Calculated properties

1. AgCuBr2 (R3m), +2.25% uniaxial strain along [0001]: revPBE volume 29.1 Å³ per atom
2. HfGeTiSiO8 (I-4m2), at 10 GPa: GGA-PBEsol volume 10.3 Å³ per atom
3. ZnKAs (P6_3/mmc): SevenNet-l3i5 (machine-learned potential) volume 27.5 Å³ per atom [lab value: volume = 26.43 Å³/atom (diffraction)]
4. rock-salt HfN: GGA-PBEsol volume 11.3 Å³ per atom [lab value: volume = 11.53 Å³/atom (diffraction)]
5. Hf2ZrSr3O9 (P4/mmm), -2.25% biaxial strain in the (110) plane: MACE-MPA-0 (machine-learned potential) volume 14.0 Å³ per atom
6. AlFeLa2O6 (R-3): GGA-PBEsol volume 10.8 Å³ per atom
7. CSi7 (P-43m): GGA-PBE volume 17.6 Å³ per atom
8. Zr2Ca2SSe5 (Amm2): GGA-PBE volume 28.7 Å³ per atom
9. Ti2Zr2Si3Ge (Pm), -1.2% biaxial strain in the (100) plane: DFT-LDA volume 15.6 Å³ per atom
10. TiHfC2 (P4/mmm): PET-OMAD-S (machine-learned potential) volume 11.2 Å³ per atom
11. Ga2La (P6/mmm): GGA-PBEsol volume 23.1 Å³ per atom [lab value: volume = 23.71 Å³/atom (diffraction)]
12. rutile HfO2 (P42/mnm): AM05 volume 12.4 Å³ per atom [lab value: HfO2 (P21/c): volume = 11.53 Å³/atom (diffraction)]
13. Ni6WTa (P-6m2), -2.4% biaxial strain in the (0001) plane: GGA-PBEsol volume 11.3 Å³ per atom
14. VTaC2 (P-6m2): PET-OMat-S (machine-learned potential) volume 12.1 Å³ per atom
15. ZnAg (R-3m): SevenNet-l3i5 (machine-learned potential) volume 16.5 Å³ per atom [lab value: ZnAg (Pm-3m): volume = 15.72 Å³/atom (diffraction)]
16. HgCdTe2 (P3m1): GGA-PBE volume 36.6 Å³ per atom
17. cubic TiSrO3, -2.4% uniaxial strain along [111]: rigid-ion Morse (force field) volume 11.9 Å³ per atom [lab value: unstrained TiSrO3 (Pm-3m): volume = 11.85 Å³/atom (diffraction)]
18. Al2O2Se (I4/mmm): DFT-LDA volume 12.0 Å³ per atom
19. gamma-HMnO2 (P2_1/c): r²SCAN volume 8.4 Å³ per atom [lab value: volume = 8.45 Å³/atom (diffraction)]
20. spinel MgGa2O4 (Fd-3m), -1% biaxial strain in the (001) plane: SevenNet-0 (machine-learned potential) volume 10.7 Å³ per atom
21. HgZnCd2Mg2Te6 (C2), +0.5% biaxial strain in the (100) plane: CHGNet 0.3.0 (machine-learned potential) volume 34.5 Å³ per atom
22. SnNbSr2O6 (P4/mmm): GGA-PBEsol volume 13.3 Å³ per atom
23. Sn2Cu3Ni3 (Amm2), -1.5% biaxial strain in the (001) plane: GGA-PBE volume 13.6 Å³ per atom
24. EuSrHfSnO6 (F-43m): PET-OMat-S (machine-learned potential) volume 14.0 Å³ per atom